We ran DFT (r2SCAN) on Ba$_{3}$Nb$_{2}$S$_{7}$ [I4/mmm] and found that its product λ⟨ω²⟩ of EPC constant and mean square phonon frequency in r2SCAN, with any SOC correction is 150 meV², its ω$_{log}$ (r2SCAN, with any SOC correction) is 17.1 meV and its superconducting thermodynamic critical field B$_{c}$ at T = 0 K is 0 mT.
We ran DFT (r2SCAN) on Hf$_{4}$CoGa [P4/nbm] and found that its modulus of rigidity (G) is 32 GPa and its elastic modulus (E) is 87 GPa.
We ran G₀W₀@r2SCAN on orthorhombic chromium vanadate (start: r²SCAN) and found that its G0W0 quasiparticle band gap (r2SCAN starting point) is 3.20 eV, its minimum direct quasiparticle gap within a single spin channel (G_0W_0, r²SCAN starting point) is 3.36 eV, its energy separation between spin-up and spin-down conduction band edges from one-shot GW on r2SCAN is 0.00 eV and its quasiparticle spin splitting of the VB edge in r²SCAN-based G_0W_0 is 0.00 eV. In experiments on it, the optical gap is 2.62 eV (from a Tauc plot for direct transitions, at room temperature, by optical absorption, on a pressed polycrystalline pellet).
When the (0001) facet of Mg$_{3}$Nb$_{6}$O$_{11}$ [P-3m1] is calculated with DFT (r2SCAN) (remark: may be polar), the surface energy is 1.6 J m⁻².